Q: What does DFT (r2SCAN) give for the Mössbauer hyperfine parameters of 197Au in tetragonal Au2AgV [P4/mmm]?
A: The Au quadrupole splitting is -0.22 mm/s, the principal EFG component V_zz at the Au site is -2.12 ×10²¹ V/m² and the Au-site field-gradient asymmetry parameter is 0.00.

Task: estimate the r2SCAN with spin–orbit coupling result for monoclinic Ni11YSi [C2/m].
Answer: orbital moment μ_L of Y with magnetisation parallel to [101] -0.005 μB

Q: What does r2SCAN with spin–orbit coupling give for orthorhombic FeW2B2 [Immm]?
A: The magnetocrystalline anisotropy K is 5.42 MJ/m³ and the magneto-crystalline anisotropy energy E_MCA is 1.7 meV per magnetic atom.

Task: estimate the r2SCAN with spin–orbit coupling result for tetragonal FeSrP [P4/nmm].
Answer: orbital moment μ_L of Fe with magnetisation parallel to [1 −1 0] 0.062 μB and orbital contribution to the Fe magnetic moment with spins oriented along the c axis 0.050 μB

Task: estimate the r2SCAN with spin–orbit coupling result for Y2FeAu [P4/mmm].
Answer: orbital contribution to the Y magnetic moment with spins oriented along the c axis -0.006 μB and orbital moment μ_L of Y for spins parallel to the a axis 0.002 μB

Task: estimate the DFT (r2SCAN) result for orthorhombic Pt4Ir2V5 [Pbam].
Answer: principal EFG component V_zz at the Ir site -5.92 ×10²¹ V/m², Ir-site field-gradient asymmetry parameter 0.62, magnitude of C_Q(Ir) 117 MHz and highest ν_NQR(Ir) 62.1 MHz

Q: What does DFT (r2SCAN) give for Ba2YbTaO6 [R-3]?
A: The shortest Ta–O distance is 2.00 Å, the shortest Yb–O distance is 2.21 Å and the shortest Ba–O distance is 2.88 Å.

Task: estimate the DD-RSH-CAM result for Sb_Si in chalcopyrite CdSiSb2.
Answer: transition level (+/−) above E_v 0.77 eV and transition level (+/−) below E_c 0.17 eV

Task: estimate the DFT (r2SCAN) result for orthorhombic IrCsTeO6 [Imma] (remark: With all its spins parallel, the crystal lies 41 meV per spin above this order in r2SCAN, which is far more than in the model. So its spins don't follow the model, and none of these values can be relied on).
Answer: Weiss temperature θ_W -12 K

Task: estimate the DFT (r2SCAN) result for the Mössbauer hyperfine parameters of 193Ir in cubic Ir4InSe8 [F-43m].
Answer: Ir quadrupole splitting -1.43 mm/s, principal EFG component V_zz at the Ir site -9.27 ×10²¹ V/m² and Ir-site field-gradient asymmetry parameter 0.00

Task: estimate the r2SCAN+rVV10 result for rhombohedral Rh3LaBa7 [R3m].
Answer: magnetic moment per atom 0.01 μB per atom

Q: What does r2SCAN with spin–orbit coupling give for orthorhombic IrRuV2 [Immm]?
A: The orbital magnetic moment of iridium with spins along the b axis is 0.009 μB.

Task: estimate the r2SCAN+rVV10 with HSE06 band edges result for cubic PtAs2 (100) on tetragonal SrS2 (001) (remark: this method missed its lab check).
Answer: valence-band edge of PtAs2 above that of SrS2 -0.47 eV

Task: estimate the r2SCAN+rVV10 result for the Mössbauer hyperfine parameters of 193Ir in orthorhombic IrBaSb2 [Cmcm].
Answer: Ir quadrupole splitting -1.07 mm/s, principal EFG component V_zz at the Ir site -6.56 ×10²¹ V/m² and Ir-site field-gradient asymmetry parameter 0.59

Q: What does r2SCAN+U with HSE06's shift give for amorphous Si66La24Sr10 oxide (remark: a learned potential made the glass)?
A: The calculated Tauc gap energy E_T is 6.360 eV and the refractive index (633 nm) is 1.669.

Q: What does r2SCAN with HSE06 band edges give for Ta_Mo in orthorhombic molybdenum trioxide [Pna21] (Δμ at the growth limit of lowest defect ΔH_f)?
A: The formation energy E_f of the defect with charge +2 for a Fermi level at the top of the valence band is -0.96 eV.

Q: What does DFT (r2SCAN) give for tetragonal Sn4In15Mg [P4/mmm]?
A: The energy above the convex hull is 69 meV atom⁻¹.

Task: estimate the DFT (r2SCAN) result for LaIr [Pnma].
Answer: principal EFG component V_zz at the Ir site 18.5 ×10²¹ V/m² and Ir-site field-gradient asymmetry parameter 0.09

Measurements on CoP2 (P21/c) find a band gap of 0.34 eV (powder, temperature dependence of resistivity).
Q: What does G₀W₀@HSE06 give for monoclinic cobalt diphosphide [P21/c] (at the r2SCAN geometry)?
A: The calculated min. direct gap is 0.87 eV.

Task: estimate the DFT (r2SCAN) result for Y2AgAu2 [P4/mbm].
Answer: magnitude of C_Q(Au) 230 MHz and highest ν_NQR(Au) 116 MHz

Q: What does r2SCAN+U+rVV10 give for TlFe2SnCl8 [P1]?
A: The conduction-band effective mass at 4° from [1−11] is 48 m_0.

Task: estimate the r2SCAN+rVV10 shifted to the HSE06 gap result for triclinic C14H10N2O4PtS4 [P-1].
Answer: calculated optical absorption onset relative to E_g 0.07 eV and direct optical absorption coefficient α at λ = 589 nm 5.6 per μm

Q: What does r2SCAN with HSE06 band edges give for Lu_Nb in monoclinic lutetium niobate [P2/c] (Δμ at the growth limit of lowest defect ΔH_f)?
A: The formation energy E_f of the defect with charge -1 for a Fermi level at the top of the valence band is 4.59 eV and the formation energy E_f of the defect with charge -2 for a Fermi level at the top of the valence band is 5.92 eV.

Q: What does HSE06 with spin–orbit coupling give for GaSb0.25P0.75/Ga0.375Al0.625As, coherently strained to (001)-oriented Ga0.375Al0.625As (remark: the electron barrier from the first layer into the second and hole barrier from the first layer into the second missed their lab checks)?
A: The conduction-band edge of Ga0.375Al0.625As above that of GaSb0.25P0.75 is 0.019 eV.

In experiments on CuFeO2 (R-3m), the formation enthalpy is -512.9 kJ/mol (298 K, Kubaschewski's thermochemical tables).
Task: estimate the HSE06+D3 result for rhombohedral cuprous ferrite.
Answer: ΔE_f -1.23 eV/atom

Q: What does DFT (r2SCAN) give for Ce2CdO2Se2 [P42/nmc]?
A: The magnetic moment per atom is 0.29 μB per atom.

Task: estimate the r2SCAN+rVV10 result for monoclinic HgPb3I6Br2 [C2/m].
Answer: principal EFG component V_zz at the Hg site -7.08 ×10²¹ V/m², Hg-site field-gradient asymmetry parameter 0.30, magnitude of C_Q(Hg) 66.2 MHz and highest ν_NQR(Hg) 33.6 MHz

Q: What does DFT (r2SCAN) give for TaN on CdTe(110)?
A: The areal energy density of the interface is 0.44 J/m2.

Q: What does DFT (r2SCAN) give for melt-quenched amorphous FeZrB (atomic ratio Fe:Zr:B = 65:15:20) (remark: a learned potential made the glass; the density missed its lab check)?
A: The Young's modulus of elasticity is 138.883 GPa, the mean coordination by solid-angle shells is 11.875 and the mean bond length by solid-angle shells is 2.568 Å.

Q: What does DFT (r2SCAN) give for monoclinic Ga5Au [C2/m]?
A: The principal EFG component V_zz at the Au site is 5.96 ×10²¹ V/m², the Au-site field-gradient asymmetry parameter is 0.35, the magnitude of C_Q(Au) is 78.8 MHz and the highest ν_NQR(Au) is 40.2 MHz.

Q: What does r2SCAN+rVV10 give for monoclinic NpTmTl2Se4 [P2/m]?
A: The abs(m_s) on Np (SOC, no 4f moments) is 3.55 μB.

Q: What does DFT (r2SCAN) give for MoNi3Pt [P-1]?
A: The principal EFG component V_zz at the Mo site is 2.85 ×10²¹ V/m², the magnitude of C_Q(Mo) is 1.52 MHz, the highest ν_NQR(Mo) is 0.432 MHz, the principal EFG component V_zz at the Pt site is 3.56 ×10²¹ V/m² and the Pt-site field-gradient asymmetry parameter is 0.37.